DFT results

According to PET-OMat-S (machine-learned potential), ZnCdSSe in Cm has a cell volume per atom of 24.8 Å³/atom.

According to MACE-MPA-0 (machine-learned potential), tetragonal ordered Mg$_{0.8}$Zn$_{0.2}$O in I4/m, tetragonal has a compression modulus of 154 GPa.

At the HSE06+D3(BJ) level, monoclinic MgBiSbF$_{8}$ in Cm, monoclinic (remark: doubtful) shows a harmonic mean of the directional hole effective masses of 2.094 m₀.

According to PET-OMAD-S (machine-learned potential), chalcopyrite AgAlSe$_{2}$ in I$\bar{4}$2d, tetragonal has a cell volume per atom of 24.1 Å³/atom. Experiment gives it a volume of 23.83 Å³/atom (diffraction).